Computed values

| formula | space group | system | theory | remark | result | observed |
|---|---|---|---|---|---|---|
| In1 Pt1 Sr1 | #62 | - | r2SCAN+rVV10 | - | cell volume per atom 24.1 Å³/atom | - |
| Co1 Ge1 Ir1 Mo1 | #216 | - | PET-OMat-S (machine-learned potential) | - | lowest optical phonon frequency at Γ (imaginary shown as negative) 148.9 1/cm | - |
| C2 Sc3 | #166 | - | MACE-MPA-0 (machine-learned potential) | - | bulk modulus B_0 66 GPa | - |
| Co1 Rh2 | #12 | +1.5% strain along [010], no Poisson relaxation | PBEsol+DMFT | - | calculated E_g 0.00 eV | - |
| silicon(IV) selenide | #72 | - | HSE06+D3 | - | calculated min. direct gap 3.237 eV; median ħω of optical transitions 7.543 eV | - |
| C14H8S6 | #14 | - | HSE06+D3(BJ) | doubtful: the cell isn't fully relaxed | lowest optical phonon frequency at Γ (imaginary shown as negative) 14.65 1/cm | - |
| Y3Pd2Al7 | R-3m | +1% uniaxial strain along [0001] | MACE-MPA-0 (machine-learned potential) | - | strain energy per atom 0.809 meV per atom; axial stress under uniaxial loading (tensile positive) 1.343 GPa | - |
| hafnium zirconate | #65 | - | BEEF-vdW | - | θ_D^el 525.1 K | - |
| Ba2 Ca1 O6 U1 | #225 | - | HSE06+BSE | doubtful | E_b^exc of the direct-exciton ground state 1.706 eV | - |
| tetragonal platinous sulfide | - | ε_biax = +0.75% in the (001) plane | rSCAN | - | cell volume per atom 18.8 Å³/atom | unstrained PtS (P42/mmc): volume = 18.36 Å³/atom (diffraction) |
| Fe1 O6 Ru1 Sr2 | #12 | - | GGA-PBEsol | - | cell length a 9.443 Å; cell length b 5.455 Å; lattice constant c 5.496 Å; ρ 6.176 g/cm3; nearest-neighbor distance averaged over all atoms 2.045 Å; conventional-cell β 125.6 ° | - |
| C2H8ClN | C2/m | - | rVV10 | - | cell volume per atom 9.2 Å³/atom | - |
| Hg1 Mg1 Se3 Te1 Zn2 | #8 | ε_biax = +1.5% in the (001) plane | HSE | - | calculated min. direct gap 1.739 eV; orientationally averaged effective hole mass (harmonic average) 0.305 m₀; strain energy per atom 1.963 meV per atom; avg. in-plane stress (+ = tension) 0.833 GPa | - |
| Al4 As3 N1 | #38 | - | GFN1-xTB (tight binding) | doubtful: it relaxed to a cell whose proportions differ from the given one's by over 8% | cell volume per atom 18.3 Å³/atom | - |
| Cr1 N6 Nb3 Ti2 | #156 | - | r²SCAN | - | cell volume per atom 10.0 Å³/atom | - |
| Ni2 Si6 Ti1 | #71 | ε_biax = -2% in the (010) plane | r²SCAN | - | cell length a 3.574 Å; cell length b 6.621 Å; lattice constant c 10.43 Å; ρ 4.489 g/cm3; nearest-neighbor distance averaged over all atoms 2.372 Å; minimum first-shell coordination distance d_min of Si 2.320 Å | - |